Calculated properties

Q: What does optB88-vdW give for lead metastannate (#38)?
A: The calculated energy band gap is 0.54 eV.
In experiments on PbSnO3 (Fd-3m), the band gap is 2.8 eV (powder, UV-vis diffuse reflectance).

Task: estimate the MACE-MPA-0 (machine-learned potential) result for In4Al2P3Sb3 (#156) (+2.25% uniaxial deformation along [0001]).
Answer: energy relative to the unstrained structure 3.272 meV atom⁻¹ and applied uniaxial stress (σ > 0 for tension) 1.575 GPa